Calculated properties

cubic perovskite CsCdF3 by PET-OMAD-S (machine-learned potential) → volume 17.8 Å³ per atom
sphalerite-type CdSe, -0.5% biaxial strain in the (001) plane by bond-order (force field) → volume 27.5 Å³ per atom [experiment: unstrained CdSe (P63mc): volume 28.05 Å³/atom (diffraction)]
cubic BAs (F-43m), -0.8% biaxial strain in the (111) plane by PBEsol → volume 13.4 Å³ per atom [experiment: unstrained BAs (F-43m): volume 13.63 Å³/atom (diffraction)]
body-centered cubic Ba, at 3 GPa by revPBE → volume 52.1 Å³ per atom [experiment: Ba (Im-3m) at ambient pressure: volume 62.50 Å³/atom (5 K, diffraction)]
SnGeSSe (No. 160) by rSCAN → volume 24.5 Å³ per atom
Rb2BrCl (No. 123) by PBEsol → volume 37.7 Å³ per atom
CaMg2N2 (No. 164), -1.6% biaxial strain in the (0001) plane by LDA → volume 12.3 Å³ per atom
A15 Mo3Al (No. 223) by MACE-MPA-0 (machine-learned potential) → volume 15.3 Å³ per atom
V (Im-3m), at 16 GPa by r2SCAN → volume 12.3 Å³ per atom [experiment: V (Im-3m) at ambient pressure: volume 13.89 Å³/atom (diffraction)]
SnSiO4 (I-4) by LDA → volume 17.1 Å³ per atom
Pt4TeS3 (No. 121) by PET-OMAD-S (machine-learned potential) → volume 20.3 Å³ per atom
Ni3Y2S2 (R-3m) by r2SCAN → volume 16.9 Å³ per atom
rock-salt SrS (Fm-3m), at 4 GPa by r2SCAN → volume 25.9 Å³ per atom [experiment: SrS (Fm-3m) at ambient pressure: volume 27.27 Å³/atom (diffraction)]
cubic BSb by AM05 → volume 17.9 Å³ per atom
Ta2VTiC2 (No. 156) by PBEsol → volume 12.7 Å³ per atom
Cd2STe (No. 115), +0.75% biaxial strain in the (001) plane by PBE → volume 31.5 Å³ per atom
BaCd2P2 (No. 164) by PBE → volume 26.2 Å³ per atom
YB6 (No. 221), at 2.5 GPa by PET-OMAD-S (machine-learned potential) → volume 9.5 Å³ per atom
Hf2ZrC3 (No. 164) by PET-OMAD-S (machine-learned potential) → volume 12.4 Å³ per atom
wurtzite BN, at 10 GPa by r2SCAN → volume 5.8 Å³ per atom [experiment: BN (F-43m) at ambient pressure: volume 5.91 Å³/atom (diffraction)]
rhombohedral Al4C3, -1% biaxial strain in the (0001) plane by PBE → volume 11.5 Å³ per atom [experiment: unstrained Al4C3 (R-3m): volume 11.42 Å³/atom (diffraction)]
ZnTeO4 (No. 13) by PBEsol → volume 11.2 Å³ per atom
zinc-blende SiC by PBE → volume 10.5 Å³ per atom [experiment: volume 10.35 Å³/atom (diffraction)]
RbK3Cl4 (No. 221) by PET-OMAD-S (machine-learned potential) → volume 31.7 Å³ per atom